Formula, Space group, System, lab value, Theory, Valence band maximum below the vacuum level [eV]
2H-tin disulfide, P-3m1, "sheet, 3L", SnS2 (P-3m1): ionisation energy = 6.54 eV, PBE+D3(BJ), 6.7
chalcopyrite cadmium germanium phosphide (110), -, 8.1 Å thick film, -, r2SCAN, 5.5
SnGeSi4, Imm2, "(010) surface, 12.0 Å film, hydrogen-capped", -, r2SCAN, 4.2
SrMgSeTe (11-20), R3m, 4.3 Å thick film, -, AM05, 4.6
SnBiSbTe4, C2/m, "sheet, 1-layer-thick film", -, LDA, 5.2
3R-gallium selenide, -, "sheet, 2L", GaSe (phase not stated): ionisation energy = 5.4 eV, r2SCAN+D3(BJ), 5.7
SnP2S6, R3, "sheet, 2L", -, HSE06@PBE, 6.9
HfSSe, C2/m, "sheet, 2L", -, r2SCAN+D3(BJ), 6.2
Sc2InAlN4 (11-20), R-3m, 7.9 Å thick film, -, r2SCAN, 4.0
Na2Zn2S3 (010), P21/c, 7.1 Å thick film, -, PBEsol, 4.8
wurtzite cadmium sulfide (11-20), -, 6.2 Å thick film, CdS (P63mc): ionisation energy = 7.21 eV, r2SCAN, 6.3
cadmium diphosphide (010), Pna21, 5.5 Å thick film, -, PBE, 4.5
wurtzite beryllium telluride (11-20), -, 8.0 Å thick film, -, PBE, 5.5
LaSi2NbO8 (100), I-4m2, 3.4 Å thick film, -, PBEsol, 6.7
cubic zinc sulfide (110), -, 7.6 Å thick film, "ionisation energy = 7.5 eV ((110) face, photoemission)", r2SCAN+rVV10, 6.3
BAl2P2As, Imm2, "(100) surface, 3.7 Å film", -, SCAN, 6.0
SrHfO3, Pnma, "(100) surface, 11.5 Å film", -, PBEsol, 5.9
tin monophosphide (11-20), P-3m1, 8.3 Å thick film, -, BLYP, 4.2
YBr3, C2/m, "sheet, 3 layers", -, r2SCAN+rVV10, 7.7
Ga2AlAs3 (100), Imm2, 8.1 Å thick film, -, PBE, 5.1
PbSeO3, P21/m, "sheet, 3 layers", -, PBE+rVV10L, 5.8
wurtzite magnesium selenide (11-20), P63mc, 6.3 Å thick film, -, r2SCAN, 6.3
GaAlSb2 (11-20), R3m, 6.5 Å thick film, -, HSEsol, 5.1
GeSiO4 (100), Pmn21, 7.0 Å thick film, -, PBE, 6.9